First-principles data

DFT-PBEsol gives ordered Sn0.4Si0.6 (Imm2) (under 1.5 GPa) a cell volume per atom of 24.8 Å^3/atom. WC predicts that Br6CsRbSn2 (R32) has a CBM effective mass of 0.19 mₑ. DFT-PBEsol gives AgAuBa2O4 (C2/m) a calculated min. direct gap of 1.213 eV. DFT-PBEsol gives ordered Sn0.75Si0.25O2 (Immm) an incompressibility of 205 GPa. hybrid DFT (HSE06) predicts that Al3N2P (P3m1) has an elastic-constant Debye temperature TD of 715.8 K. PET-MAD-S 1.6 (machine-learned potential) gives Ga6P2AsSb3 (P3m1) a wavenumber of the lowest-lying optical phonon at the Brillouin zone centre (negative if imaginary) of 35.22 1/cm. DFT (r2SCAN) predicts that Na2O6SeSi (R3) ((11-20) in-plane biaxial strain of +2.25%, no out-of-plane cell relaxation) has a ⟨dNN⟩ of 1.894 Å, a min. Si–1NN distance of 1.785 Å and a longest Si–neighbour distance in the first coordination sphere of 1.826 Å. r2SCAN+D3(BJ)-ATM gives BaGa2Se6Si (P1) a ⟨ε∞⟩ of 6.054 and a polarization-averaged long-wavelength refractive index of 2.461. DFT-PBEsol predicts that Ge2S6Sn (C2/c) has a cell volume per atom of 24.3 Å^3/atom. PET-OMat-S (machine-learned potential) predicts that AuCrZr2 (Fm-3m) has a wavenumber of the lowest-lying optical phonon at the Brillouin zone centre (negative if imaginary) of 112.0 1/cm. hybrid DFT (HSE06) gives KNa2SSbSe3 (Cm) a calculated band gap of 2.25 eV. When Al0.6Ga0.4N (alloy, wurtzite, P63mc) is measured, the band gap is 4.72 eV (film, 295 K, optical transmission). M06-SX predicts that Ga2Al3N5 (Imm2) (at 20 GPa) has a calculated band gap of 4.84 eV.